Computed values

Within PET-MAD-S 1.6 (machine-learned potential), hexagonal LaIrZn [No. 187] (+2.4% [1-100] uniaxial strain) (remark: without LO-TO splitting) is found to have a top zone-centre optical mode of 209 cm-1. monoclinic ZnGaAlS2O2 [No. 5] was studied in DFT-r2SCAN (remark: without LO-TO splitting), where its top zone-centre optical mode equals 705 cm-1. Within N12, tetragonal NaRbK2OI2 [No. 107] (remark: without LO-TO splitting) is found to have a top zone-centre optical mode of 346 cm-1. Within PET-OMat-S (machine-learned potential), rhombohedral Cs3NbSeTe3 [No. 160] (remark: without LO-TO splitting) is found to have a top zone-centre optical mode of 309 cm-1. Within GFN1-xTB (tight binding), BN [Fmm2] (+6.75% shear strain between [001] and [100]) (remark: without LO-TO splitting) is found to have a top zone-centre optical mode of 1294 cm-1. In the lab, unstrained BN (hexagonal, AA' stacking, P63/mmc) shows a highest zone-centre phonon of 1367 cm⁻¹ (infrared spectroscopy). Within DFT-r2SCAN, cubic HfNiBi [No. 216] (-3% isotropic strain within the (110) plane) (remark: without LO-TO splitting) is found to have a top zone-centre optical mode of 216 cm-1. Within PET-MAD-S 1.6 (machine-learned potential), CaLa2SiN [P4/mmm] (remark: without LO-TO splitting) is found to have a top zone-centre optical mode of 369 cm-1. Within PET-OMAD-S (machine-learned potential), InGaSb2 [Pmm2] (remark: without LO-TO splitting) is found to have a top zone-centre optical mode of 154 cm-1. rhombohedral La2CoGe [No. 160] (in the La2CoSi lattice) was studied in DFT-PBEsol (remark: without LO-TO splitting), where its top zone-centre optical mode equals 276 cm-1. hexagonal HgO was studied in DFT (LDA) (remark: without LO-TO splitting), where its top zone-centre optical mode equals 559 cm-1. Within DFT-PBEsol, tetragonal BeMgSi2As4 [No. 121] (remark: without LO-TO splitting) is found to have a top zone-centre optical mode of 511 cm-1. Within DFT-PBEsol, rhombohedral Nb2Mn3Sn [No. 166] (in the Nb2Mn3Ge lattice) (remark: without LO-TO splitting) is found to have a top zone-centre optical mode of 458 cm-1. Within SevenNet-0 (machine-learned potential), tetragonal Pt4NbV3 [No. 139] (remark: without LO-TO splitting) is found to have a top zone-centre optical mode of 199 cm-1. orthorhombic NbVB2 [No. 38] was studied in DFT-PBEsol (remark: without LO-TO splitting), where its top zone-centre optical mode equals 731 cm-1. Within PET-OMat-S (machine-learned potential), tetragonal RhPt2Sn [No. 123] (+2.4% axial strain along [110] at fixed cross-section) (remark: without LO-TO splitting) is found to have a top zone-centre optical mode of 175 cm-1. trigonal In5AlP4As2 [No. 156] (+1.6% isotropic strain within the (0001) plane) was studied in GFN1-xTB (tight binding) (remark: without LO-TO splitting), where its top zone-centre optical mode equals 401 cm-1.